[optB88-vdW] ZrMoS4, sheet, +3.6% biaxial strain in its plane (remark: doubtful: the gap is so narrow that the bands may be crossed or inverted): calculated electronic band gap = 0.0 eV
[GGA-PBEsol] Zn₆SeTe₅ (P3m1): calculated electronic band gap = 0.7 eV
[HSE06@PBE] PbZrO3 (P4mm), +1.5% biaxial strain in the (001) plane, other dimensions held: calculated electronic band gap = 3.2 eV
[HSE06@PBE] Ga₃AlB₂N₆ (Amm2), external pressure of 2 GPa: calculated electronic band gap = 3.4 eV
[GGA-PBEsol] CdVBiO₆ (P1̄), fixed CdTaVO₆ cell: calculated electronic band gap = 0.8 eV
[GGA-PBE] MoGa₂B₂ (Imm2) (remark: doubtful: the gap is so narrow that the bands may be crossed or inverted): calculated electronic band gap = 0.1 eV
[HSE06@PBE] Sr₂CaMoO₆ (Fm3̄m), fixed Ba₂CaMoO₆ cell: calculated electronic band gap = 3.8 eV [experimental value: unstrained Sr2CaMoO6 (P21/c): optical gap 2.7 eV (at room temperature, from the onset of optical absorption)]
[r2SCAN+rVV10] Janus SnSSe (P3m1), external pressure of 4 GPa: calculated electronic band gap = 0.7 eV [experimental value: SnSSe (alloy, P-3m1): band gap 1.59 eV (nanostructure, diffuse reflectance)]